Calculated properties

According to DFT (r2SCAN), In2GaP2As (Immm) (at 15 GPa) has a volume per atom of 17.6 Å³/atom. According to DFT (r2SCAN), Ga₂Al₄N₃As₃ (Cm) (-2% uniaxial strain along [010]) has a volume per atom of 15.9 Å³/atom. Measurements on Na3AlF6 (P21/c) at ambient pressure find a volume of 11.74 Å³/atom (diffraction). At the hybrid DFT (HSE06) level, Na₃AlF₆ (sodium aluminum fluoride) (I4/mmm) (at 10 GPa) shows a volume per atom of 12.3 Å³/atom. According to DFT (r2SCAN), La3Zn4Si2 (P-62m) has a volume per atom of 22.1 Å³/atom. According to HSEsol, intermetallic IrMn₈ (I4/mmm) (remark: not the ground state; doubtful) has a volume per atom of 10.5 Å³/atom. At the MACE-MPA-0 (machine-learned potential) level, CrCo₃Te₄ (chromium cobalt telluride) (P4̄3m) shows a volume per atom of 22.1 Å³/atom. According to SevenNet-l3i5 (machine-learned potential), intermetallic SrPd₂In (R3̄m) has a volume per atom of 24.2 Å³/atom. Experiment gives unstrained TaN (P-6m2) a volume of 10.78 Å³/atom (diffraction). At the HSE03 level, theta-TaN (P6̄m2) (-1.2% biaxial strain in the (10-10) plane) shows a volume per atom of 10.5 Å³/atom. Measurements on C10H8Br2Cl2N2Pd (P-1) find a volume of 14.00 Å³/atom (150 K, diffraction). At the r²SCAN+D3(BJ)-ATM level, C₁₀H₈Br₂Cl₂N₂Pd (P1̄) shows a volume per atom of 13.9 Å³/atom. According to DFT (PBEsol), intermetallic Ru₃RhCo₆ (P3m1) (+4.5% uniaxial strain along [1-100]) has a volume per atom of 12.0 Å³/atom. According to MACE-MPA-0 (machine-learned potential), Ca₂TaPbO₆ (calcium tantalum lead oxide) (R3) has a volume per atom of 14.6 Å³/atom. According to DFT (PBEsol), SrPbTe₂ (strontium lead telluride) (P4/mmm) has a volume per atom of 34.8 Å³/atom.